Calculated properties

At the DFT-PBEsol level, Fe2B (I4/mcm) (+1.2% biaxial strain in the (001) plane) shows an atomic volume of 9 Å3/atom. Experimentally, unstrained Fe2B (I4/mcm) has a volume of 9.24 Å³/atom (diffraction).